Calculated properties

GGA-PBE gives orthorhombic WHfO5 (#38) an atomic volume of 14.1 A^3/atom.

LDA predicts that tetragonal TiZrO4 (#119) (-1% biaxial strain in the (001) plane) has an atomic volume of 12.4 A^3/atom.

SevenNet-0 (machine-learned potential) gives orthorhombic CaS3 (#25) an atomic volume of 21.4 A^3/atom.

SevenNet-0 (machine-learned potential) gives orthorhombic Ba2Si3Ge (#21) an atomic volume of 26.9 A^3/atom.

GGA-PBEsol predicts that columbite TiO2 (-2.4% biaxial strain in the (010) plane) has an atomic volume of 9.9 A^3/atom. Measurements on unstrained TiO2 (P42/mnm) find a volume of 10.41 Å³/atom (diffraction).

GGA-PBEsol gives alpha-MoNa2O4 (+1% uniaxial strain along [001]) an atomic volume of 13.5 A^3/atom. Measurements on unstrained MoNa2O4 (Fd-3m) find a volume of 13.50 Å³/atom (298 K, diffraction).

GGA-PBE gives tetragonal LiNaCl2 (#123) an atomic volume of 20.4 A^3/atom.

SevenNet-0 (machine-learned potential) gives tetragonal ZnMgO2 (#115) (at 4 GPa) an atomic volume of 12.0 A^3/atom.

LDA gives cubic MgTe (#225) an atomic volume of 25.6 A^3/atom. Measurements on MgTe (P63mc) find a volume of 33.00 Å³/atom (diffraction).

GGA-PBE predicts that orthorhombic TaTi2ZrSi8 (#21) has an atomic volume of 14.9 A^3/atom.

GGA-PBE gives ferroelectric TaLiO3 (#161) (-2.4% biaxial strain in the (0001) plane) an atomic volume of 10.5 A^3/atom. Measurements on unstrained TaLiO3 (R3c) find a volume of 10.57 Å³/atom (293 K, diffraction).

GGA-PBEsol gives orthorhombic TiWO4 (#44) (+1.2% biaxial strain in the (001) plane) an atomic volume of 16.0 A^3/atom.

LDA predicts that NiAs-type MgS (#194) has an atomic volume of 17.2 A^3/atom. When MgS (Fm-3m) is measured, the volume is 17.61 Å³/atom (diffraction).

GGA-PBE predicts that InAlNAs (Pmm2) has an atomic volume of 18.8 A^3/atom.

LDA predicts that rhombohedral GaInSe2 (#160) has an atomic volume of 25.8 A^3/atom.

PET-OMat-S (machine-learned potential) predicts that ZrSiC2 (P3m1) (P3m1 order with 25% unlike pairs) has an atomic volume of 13.5 A^3/atom.

rigid-ion Morse (force field) gives rhombohedral Zn4MgO5 (#160) (at 5 GPa) an atomic volume of 11.4 A^3/atom.

EAM (force field) predicts that orthorhombic W2Ti (#65) (-0.75% biaxial strain in the (001) plane) has an atomic volume of 16.3 A^3/atom.

GGA-PBE gives tetragonal Zn4NiBe8 (#139) an atomic volume of 10.5 A^3/atom.

MACE-MPA-0 (machine-learned potential) predicts that GeBiSbTe4 (C2/m) (-1.6% biaxial strain in the (001) plane) has an atomic volume of 30.9 A^3/atom.

PBE+D3(BJ) predicts that trigonal W2Se3Te (#164) (P-3m1 order with 24% unlike pairs) has an atomic volume of 20.9 A^3/atom.

PET-OMat-S (machine-learned potential) gives monoclinic Ni2ZrHfSi4 (#6) (+0.75% biaxial strain in the (001) plane) an atomic volume of 14.4 A^3/atom.

SevenNet-0 (machine-learned potential) predicts that monoclinic Sn4Cu3Au4Pd (#12) (-3.6% uniaxial strain along [001]) has an atomic volume of 19.0 A^3/atom.

rigid-ion Morse (force field) predicts that cubic Cr2MnO4 (#216) (-2% biaxial strain in the (001) plane) has an atomic volume of 10.8 A^3/atom. In the lab, unstrained Cr2MnO4 (Fd-3m) shows a volume of 10.72 Å³/atom (diffraction).